1. NiO (nickel oxide) (R-3m), Rh on the Ni site, 1 out of 14: DD-RSH-CAM (remark: doubtful) theoretical largest gap near EF 1.478 eV [measured: undoped NiO (R-3m): band gap = 3.5 eV (4 K, optical reflectivity)]
2. V₃S₄ (trivanadium tetrasulfide) (C2/m), (010) surface, slab thickness = 4.8 Å: r²SCAN (remark: not the ground state) net magnetic moment μ 0.42 μB per atom